1. rhombohedral perovskite LaCuO3, ε_[0001] = -2.4%, uniaxial: PET-OMat-S (machine-learned potential) atomic volume 11.7 Å³/atom; vs measured: unstrained LaCuO3 (R-3c): volume 11.54 Å³/atom (diffraction)
2. Ta2NbPd [P4/mmm]: DFT (r2SCAN) atomic volume 17.1 Å³/atom